Calculated properties

1. NiGaGe (space group R-3m): DFT-PBEsol density 7.52 g cm⁻³, formation energy ΔEcp relative to the most competing phases 19 meV/atom, N(EF) 0.33 per eV per atom
2. Li₂LaAlO₄ (space group I-42m): an estimate of Ce³⁺'s light (PBEsol ΔSCF and a learned potential's force constants, scaled to measurement) predicted energy of the 5d–4f luminescence of Ce³⁺ 3.14 eV
3. Ga₃BO₆(101) surface (space group Pnma): DFT-r2SCAN VBM depth below vacuum 7.29 eV
4. SrLaAgTe₃ (space group Pnma): DFT-r2SCAN density 5.92 g cm⁻³, formation energy ΔEcp relative to the most competing phases 4 meV/atom, E_coh 4.07 eV atom⁻¹
5. Zn₂BeSe₃ (space group Cc): DD-r²SCANH with spin-orbit coupling DD-r2SCANH minimum direct gap minus fundamental gap 0.00 eV
6. Sc5Si6 (space group Cmmm): DFT-r2SCAN compression modulus 106 GPa
7. AlSbO₄ (space group I4₁md), start: r²SCAN: G0W0@r²SCAN minimum direct gap from r²SCAN-based G₀W₀ 4.35 eV, r2SCAN-based G0W0 direct–fundamental gap difference 0.00 eV
8. Sc9Al4N6 (space group C2/m): DFT-r2SCAN compression modulus 136 GPa
9. Ba₄SiN₄ (space group P-43n): r²SCAN+rVV10 ΔHf -0.93 eV atom⁻¹
10. Li₂Ag₈Pb₅Mg₅S₂₀(121) surface (space group I-4): DFT-r2SCAN (remark: perhaps lowered by a distortion) surface formation energy 0.42 J m⁻²
11. Ca₈Ge₁₁MoO₃₂ (space group C2): DFT-r2SCAN mean atomic volume 11.8 A^3/atom
12. PaFe₄P₁₂ (space group Im-3): DFT-r2SCAN calculated Eg (direct) 0.18 eV